DFT results

## CoLaOP (space group P4/nmm)
LDA results
magnetic moment: 0.13 Bohr magnetons per atom
experiment: saturation moment per atom = 0.07375 μB (layered RMXO-type oxide, powder, dc magnetization)

## CaFeNP(100) surface (space group P4/nmm), 7.3 Å film
v2-sregTM results
magnetic moment: 0.22 Bohr magnetons per atom

## Co₈Ni₄Pd₃Pt (space group P3m1)
HSE06 results
magnetic moment: 1.38 Bohr magnetons per atom

## Co₁₆Cu₃NiTi₄ (space group P4̄3m)
r2SCAN results
remark: doubtful
magnetic moment: 0.95 Bohr magnetons per atom

## Ag₂CoNi₂Rh (space group P1)
HSE12s results
magnetic moment: 0.86 Bohr magnetons per atom

## FeO₆ReSr₂ (space group I4/m)
BLYP results
remark: doubtful
magnetic moment: 0.30 Bohr magnetons per atom
experiment: saturation moment per atom = 0.27 μB (double perovskite, 4.2 K)

## GaPu₃(311) surface (space group Pm3̄m), 6.7 Å film
r2SCAN results
remark: not the ground state
magnetic moment: 4.57 Bohr magnetons per atom

## CoPdAu2Ni3 (space group Imm2)
PBEsol results
magnetic moment: 0.52 Bohr magnetons per atom

## Al₄Cr₃(100) surface (space group I4/mmm), 7.5 Å film
PBEsol results
remark: doubtful
magnetic moment: 0.53 Bohr magnetons per atom

## CsS₂Sm (space group R3̄m)
PBEsol results
magnetic moment: 1.25 Bohr magnetons per atom

## CoGa₃Ti₂ (space group P6₃/mmc)
HISS results
magnetic moment: 0.59 Bohr magnetons per atom

## Mg2MnPd3 (space group P-3m1), (10-10) surface, 3.8 Å film
HSE06 results
remark: not the ground state
magnetic moment: 0.84 Bohr magnetons per atom